tetragonal lutetium tantalate [I-4m2, tetragonal]; MACE-MPA-0 (machine-learned potential); average volume per atom 14.5 A^3/atom; vs lab value: LuTaO4 (P2/c): volume = 11.92 Å³/atom (diffraction)
NiCu2AuSn2 [I4mm]; PBE; average volume per atom 16.9 A^3/atom
rhombohedral LaBiFe2O6 [R32, rhombohedral], 5 GPa; SevenNet-l3i5 (machine-learned potential); average volume per atom 11.7 A^3/atom
hexagonal K3Cl2I [P-6m2, hexagonal]; PBE; average volume per atom 36.9 A^3/atom
hexagonal Ni6GaSn [P-6m2, hexagonal], +2.4% (0001) biaxial strain; SevenNet-l3i5 (machine-learned potential); average volume per atom 12.5 A^3/atom
L10 TiGa [P4/mmm]; r2SCAN; average volume per atom 15.4 A^3/atom
tetragonal Co8SiN [P-42m, tetragonal]; PET-OMat-S (machine-learned potential); average volume per atom 11.8 A^3/atom
rhombohedral ScGa2AlO6 [R3, rhombohedral], -1.5% (0001) biaxial strain; PBE; average volume per atom 10.0 A^3/atom